Calculated properties

Q: What does GGA-PBEsol give for Sn3Ge3Si4 in Imm2 (+1.5% equibiaxial strain in (001))?
A: The V/N is 25.7 Å³ per atom.

Q: What does GGA-PBE give for CuPt-ordered Ga2PAs in R3m (in the unit cell of Al2PAs)?
A: The average nearest-neighbor distance is 2.408 angstrom and the mean bond length between the Ga site and its 4 nearest neighbours is 2.432 angstrom.

Q: What does GGA-PBE give for V2SiN2S2 in P-6m2 (-2.4% equibiaxial strain in (0001))?
A: The lowest zone-center optical phonon frequency (negative if imaginary) is 108.4 cm^-1.

Task: estimate the GGA-PBE result for Hg2ZnS3 in C2.
Answer: V/N 25.3 Å³ per atom

Task: estimate the PET-OMat-S (machine-learned potential) result for Ti3ZrSi4 in Pmmm (+0.8% biaxial strain in the (010) plane).
Answer: V/N 15.6 Å³ per atom

Q: What does GFN1-xTB (tight binding) give for wurtzite indium phosphide in P6_3mc?
A: The lowest zone-center optical phonon frequency (negative if imaginary) is 46.27 cm^-1.

Task: estimate the GGA-PBE result for TiFeO3 in R3c.
Answer: a-axis length 5.115 angstrom, c 13.82 angstrom, mass density 4.827 g/cm³, average nearest-neighbor distance 1.942 angstrom, shortest bond length from Fe to its first coordination sphere 2.055 angstrom and longest Fe bond length in the first coordination shell 2.119 angstrom
In the lab, it shows a = 5.124, c = 13.747 Å (LiNbO3-type, hexagonal setting, synchrotron powder XRD) and a density of 4.9 g/cm³ (wangdaodeite (LiNbO3 type)).

Q: What does GGA-PBEsol give for LuMn2Si2 in I4/mmm?
A: The net magnetization is 0.67 μB per atom.

Q: What does GGA-PBE give for PdFePt3Ni3 in P-4m2?
A: The mass density is 14.21 g/cm³, the average nearest-neighbor distance is 2.601 angstrom, the a-axis length is 3.784 angstrom, the c is 7.537 angstrom and the mean bond length between the Pd site and its 12 nearest neighbours is 2.736 angstrom.

Q: What does PBE+U give for SrMn3O7 in Pmmn?
A: The max. atomic spin moment ms is 3.020 μ_B.

Q: What does PBE0@PBE give for GaAsP2Te6 in R3?
A: The calculated smallest direct gap is 1.390 eV.

Task: estimate the r²SCAN result for Cd3ZnTe2Se2 in Pm.
Answer: electron effective mass 0.11 m_0